First-principles data

## defect chalcopyrite ZnGa2Se4 in I-4
GGA-PBEsol results
hole mass (harmonic mean over directions): 0.262 m_e

## ordered Mg0.25Zn0.75O in Cm, #8, ε_[001] = +2%, uniaxial
GGA-PBEsol results
calculated band gap: 1.12 eV
experiment: Mg0.25Zn0.75O (alloy, P63mc): band gap 3.83 eV (film, optical absorption)

## NbMoN2 in Pmm2, #25
PET-OMat-S (machine-learned potential) results
volume: 10.6 Å³ per atom

## ScHf2Nb in Pmm2, #25, ε_biax = -2% in the (001) plane
GGA-PBE results
volume: 21.1 Å³ per atom